First-principles data

| Crystal | Space group | System | Functional | Remark | Computed bandgap energy [eV] | observed |
|---|---|---|---|---|---|---|
| cubic double perovskite Ba2BiSbO6 | - | - | DFT-PBEsol | - | 1.58 | - |
| YSc2In2N5 | Imm2 | - | DFT-PBEsol | - | 1.18 | - |
| ZrTaNb2N4 | Pmm2 | - | SCAN | - | 0.00 | - |
| MgZnO2 | P4/mmm | - | hybrid DFT (HSE06) | - | 3.65 | Mg0.5Zn0.5O (alloy): band gap 4.5 eV (film, metastable solid solution) |
| strontium zirconium selenide | P63/mmc | - | RPBE | - | 0.00 | - |
| CdHgTe2 | R3m | - | rVV10 | - | 0.00 | - |
| KHg | P-1 | +1.5% (001) biaxial strain | DFT-PBE | - | 0.00 | unstrained KHg (P-1): band gap 0 eV (a metal, no gap) |
| Hf2ZrSiO8 | P2 | at the lattice parameters of Hf2ZrTiO8 | DFT (r2SCAN) | - | 4.12 | - |
| Pb2SnTiO6 | P4mm | - | GW (G0W0@PBE) | - | 3.29 | - |
| lithium tantalate | P4/mbm | - | HSE06@PBE | - | 4.17 | LiTaO3 (R3c): band gap 4.7 eV |
| Ge2Si9C | P3m1 | +1.6% biaxial strain in the (0001) plane | DFT-PBEsol | - | 0.00 | - |
| Cd2SeTe | P3m1 | - | PBE0@PBE | - | 1.55 | - |
| SnZnS2 | Pm | +2% uniaxial strain along [100], other dimensions held | rVV10 | doubtful: the gap is so narrow that the bands may be crossed or inverted | 0.03 | - |
| Fe7Ge4 | P-6m2 | -0.5% (11-20) biaxial strain | DFT-PBE | - | 0.00 | - |
| InSbSe3 | - | two-dimensional (2D) nanosheet | DFT (r2SCAN) | - | 0.97 | - |
| tin tetrafluoride | I4/mmm | +0.8% (001) biaxial strain | DFT (LDA) | - | 3.46 | - |
| GeSSe | - | two-dimensional (2D) nanosheet, uniaxial strain εyy = +1.2%, y in-plane and ⊥ shortest lattice vector | DFT (LDA) | - | 0.00 | - |
| LiBiPb2O6 | P4/mmm | - | revPBE | - | 0.00 | - |
| SnLa2TiO6 | R-3 | - | DFT-PBE | - | 1.41 | - |
| Sn4SSe3 | Pm | - | vdW-DF-cx | - | 0.60 | Sn4SSe3 (alloy, Pnma): band gap 0.94 eV (300 K) |
| SbPN2Cl4 | Cm | - | HSE06@PBE | - | 3.78 | - |
| Mo2Te3S | - | two-dimensional (2D) nanosheet | HSE06@PBE | - | 1.53 | - |
| Co2NiCu | R3m | +1.6% (10-10) biaxial strain | DFT-PBEsol | - | 0.00 | - |
| rock-salt BaTe | Fm-3m | -1.2% uniaxial strain along [001] | DFT-PBE | - | 1.56 | - |
| CrVO4 | Cmcm | on the lattice of CrPO4 | DFT (LDA) | doubtful: the gap is so narrow that the bands may be crossed or inverted | 0.13 | unstrained CrVO4 (orthorhombic CrVO4-type (phase III), Cmcm): band gap 2.62 eV (powder, 300 K, optical absorption) |
| SnSiO4 | P-421m | on the lattice of SnGeO4 | DFT-PBEsol | - | 1.08 | - |
| MnP-type NiSi | Pnma | +4.5% shear strain between [010] and [100] | DFT (r2SCAN) | - | 0.00 | unstrained NiSi (Pnma): band gap 0 eV (metallic, no gap) |
| GeSc2SeTe3 | - | two-dimensional (2D) nanosheet, both in-plane lattice constants changed by +0.5% | HSEsol | - | 0.28 | - |
| SrBaF4 | P4/mmm | - | PW91 | - | 6.52 | - |
| Pb5Ge7 | Cm | at the lattice parameters of Sn5Ge7 | DFT (r2SCAN) | - | 0.00 | - |
| B2AsSb | R3m | - | DFT-PBE | - | 0.70 | - |
| Mg4Zn3O7 | R-3m | +2.4% (0001) biaxial strain, out-of-plane dimension fixed | r2SCAN+D4 | - | 2.50 | - |